Simulation summary

## Ba2LaTaO6 in R-3, Mg substituting for Ta, 1 in 4
r2SCAN results
unit-cell edge length a: 6.157 Å
unit-cell parameter c: 14.76 Å
average distance from the dopant site to its 6 nearest neighbors: 2.098 Å
relative change in volume per atom: -0.287 %

## Ag2Ga2SSe3 in C2, Al replacing Ga, on 1 of 8 sublattice sites
r2SCAN results
unit-cell edge length a: 12.27 Å
b-axis lattice constant: 6.017 Å
unit-cell parameter c: 5.878 Å
average distance from the dopant site to its 4 nearest neighbors: 2.366 Å
relative change in volume per atom: -0.260 %

## Zr3GeO8 in I-42m, Ti replacing Zr (4-fold site), on 1 of 6 sublattice sites
r2SCAN results
unit-cell edge length a: 4.975 Å
unit-cell parameter c: 10.51 Å
average distance from the dopant site to its 4 nearest neighbors: 1.881 Å
relative change in volume per atom: -1.591 %

## MnNi5 in Fmmm, Cr replacing Mn (site 1 of 2), on 1 of 8 sublattice sites
r2SCAN results
remark: doubtful
unit-cell edge length a: 5.000 Å
b-axis lattice constant: 5.001 Å
unit-cell parameter c: 20.96 Å
average distance from the dopant site to its 12 nearest neighbors: 2.530 Å
relative change in volume per atom: 0.077 %

## rocksalt ScN in Fm-3m
PBEsol results
unit-cell edge length a: 4.473 Å
measured: a = 4.44 Å (diffraction)

## ringwoodite (Mg2SiO4), Ir replacing Si, on 1 of 4 sublattice sites
r2SCAN results
unit-cell edge length a: 8.182 Å
average distance from the dopant site to its 4 nearest neighbors: 1.931 Å
relative change in volume per atom: 4.539 %

## V3S4 in P63/m, W replacing vanadium, on 1 of 12 sublattice sites
r2SCAN results
unit-cell edge length a: 9.126 Å
unit-cell parameter c: 3.218 Å
average distance from the dopant site to its 8 nearest neighbors: 2.499 Å
relative change in volume per atom: 0.981 %

## Ge3Sb2Se3Te3 in Cm
r2SCAN+rVV10 results
unit-cell edge length a: 7.048 Å
b-axis lattice constant: 4.069 Å
unit-cell parameter c: 20.90 Å